Calculated properties

* rock-salt ZnS (Fm-3m): r2SCAN+rVV10 (remark: doubtful: it includes the strain energy of another functional's geometry) enthalpy of formation -0.7 eV per atom; vs measured: ZnS (phase not stated): formation enthalpy = -202.9 kJ/mol (298 K)
* CuAgNiGa (F-43m): GGA-PBEsol (remark: doubtful: it includes the strain energy of another functional's geometry) enthalpy of formation -0.1 eV per atom
* AlNbO4 (P-421m): r²SCAN (remark: doubtful: it includes the strain energy of another functional's geometry) enthalpy of formation -2.9 eV per atom
* Ta3TiO8 (P2/m): r²SCAN (remark: doubtful: it includes the strain energy of another functional's geometry) enthalpy of formation -3.0 eV per atom
* α-GeTe: PET-MAD-S 1.6 (machine-learned potential) enthalpy of formation 0.0 eV per atom; vs measured: formation enthalpy = -49.6 kJ/mol (at 298 K)
* Zn3Cu2O5 (Imm2): SevenNet-l3i5 (machine-learned potential) enthalpy of formation -1.0 eV per atom
* Au3CsAsCl (P3m1): PET-MAD-S 1.6+D3(BJ) (machine-learned potential) (remark: doubtful: it relaxed to a cell whose proportions differ from the given one's by over 8%) enthalpy of formation -0.4 eV per atom
* Nb3WO8 (Cmmm): LDA enthalpy of formation -2.8 eV per atom